{"formula": "intermetallic FePtNi6", "sg": "Pmm2", "case": "biaxially strained by -0.5% in the (001) plane", "xc": "PBEsol", "calculated band-gap energy [eV]": 0.00}
{"formula": "WMo2N3 (tungsten molybdenum nitride)", "sg": "C2/m", "case": "+1.2% [001] uniaxial strain", "xc": "PBEsol", "calculated band-gap energy [eV]": 0.00}
{"formula": "Te", "sg": "C2/m", "xc": "HSE06", "calculated band-gap energy [eV]": 0.00, "observed": "Te (trigonal): band gap = 0.32 eV (low (cryogenic) temperature)"}
{"formula": "InAl5As6 (indium aluminum arsenide)", "sg": "Pmm2", "case": "in the GaAl5As6 lattice", "xc": "HSE06@PBE", "calculated band-gap energy [eV]": 1.84}
{"formula": "ordered Sn0.25Ge0.75S", "sg": "Cm", "xc": "BLYP", "remark": "doubtful: the gap is so narrow that the bands may be crossed or inverted", "calculated band-gap energy [eV]": 0.14, "observed": "Sn0.25Ge0.75S (Pnma): band gap = 1.4 eV (nanostructure, diffuse reflectance)"}
{"formula": "alpha-CsSnI3", "case": "+1.6% [001] uniaxial strain", "xc": "HSE06", "calculated band-gap energy [eV]": 0.77}
{"formula": "hcp Tc", "sg": "P6_3/mmc", "case": "+2.4% [1-100] uniaxial strain", "xc": "PBEsol", "calculated band-gap energy [eV]": 0.00, "observed": "unstrained Tc (hcp, P63/mmc): band gap = 0 eV (a metal, no gap)"}
{"formula": "CuAu-type Ga0.5In0.5As", "xc": "PBE0", "calculated band-gap energy [eV]": 1.35, "observed": "Ga0.5In0.5As (alloy, F-43m): band gap = 0.72 eV (polycrystal, 300 K, direct, n = 5e16 to 2.5e18 cm-3, photoconductivity)"}
{"formula": "Rh2S3 (rhodium sulfide)", "sg": "R-3c", "xc": "PW91", "calculated band-gap energy [eV]": 0.43, "observed": "Rh2S3 (orthorhombic, Pbcn): band gap = 0.8 eV (thermal gap)"}
{"formula": "BiSb3Te6", "sg": "R3m", "case": "uniaxially strained by +1% along [1-100], zero transverse strain", "xc": "PBE+D3(BJ)", "calculated band-gap energy [eV]": 0.00, "observed": "unstrained BiSb3Te6 (alloy, R-3m): band gap = 0.17 eV (FTIR absorption edge)"}
{"formula": "PtPdSi2 (platinum palladium silicide)", "sg": "Pmc2_1", "case": "biaxially strained by +1.2% in the (010) plane", "xc": "PBE", "calculated band-gap energy [eV]": 0.00}
{"formula": "Li2PdP2O7", "sg": "Imma", "case": "+2.25% [100] uniaxial strain", "xc": "HSE06@PBE", "calculated band-gap energy [eV]": 2.82}
{"formula": "γ-Si3N4", "sg": "Fd-3m", "case": "at 16 GPa", "xc": "HSE03", "calculated band-gap energy [eV]": 4.59, "observed": "Si3N4 (cubic spinel, Fd-3m) at ambient pressure: band gap = 4.8 eV (powder, soft X-ray absorption and emission spectroscopy)"}
{"formula": "ordered Si0.5Ge0.5O2", "sg": "I4_1md", "case": "+2% [001] uniaxial strain", "xc": "PBEsol", "calculated band-gap energy [eV]": 2.80}
{"formula": "SnPbSi6 (tin lead silicide)", "sg": "R3m", "xc": "PBE", "calculated band-gap energy [eV]": 0.00}
{"formula": "NaZnHBr2", "sg": "Pmmm", "case": "pressure: 10 GPa", "xc": "PBE", "calculated band-gap energy [eV]": 1.47}
{"formula": "HgTe", "sg": "F-43m", "xc": "PBE+D4", "calculated band-gap energy [eV]": 0.00, "observed": "band gap = 0.0 eV (300 K)"}
{"formula": "Li2BiNbO6 (lithium bismuth niobium oxide)", "sg": "Amm2", "case": "+3% [010] uniaxial strain", "xc": "GW (G0W0 from PBE)", "calculated band-gap energy [eV]": 1.83}
{"formula": "Nb5MoC3B3", "sg": "P3m1", "xc": "PBE", "calculated band-gap energy [eV]": 0.00}
{"formula": "ZrTaNb2N4 (zirconium tantalum niobium nitride)", "sg": "P-6m2", "case": "+1.5% [0001] uniaxial strain", "xc": "rev-vdW-DF2", "calculated band-gap energy [eV]": 0.00}
{"formula": "SnHf2SiO8", "sg": "Immm", "xc": "PBEsol", "calculated band-gap energy [eV]": 2.05}
{"formula": "Sr2Pb2ZrSnTi2O12", "sg": "I4mm", "case": "biaxially strained by -1% in the (110) plane", "xc": "PBEsol", "calculated band-gap energy [eV]": 1.80}
{"formula": "SiO2", "sg": "P3_121", "case": "pressure: 9 GPa", "xc": "GW (G0W0 from PBE)", "calculated band-gap energy [eV]": 9.21, "observed": "SiO2 (quartz, P3121) at ambient pressure: band gap = 9.0 eV (approximate)"}
{"formula": "Bi", "sg": "P4/nmm", "case": "pressure: 1.5 GPa", "xc": "revPBE", "calculated band-gap energy [eV]": 0.00, "observed": "Bi (phase not stated): band gap = 0.8 eV (monolayer, planar honeycomb bonded to SiC(0001), topologically nontrivial gap)"}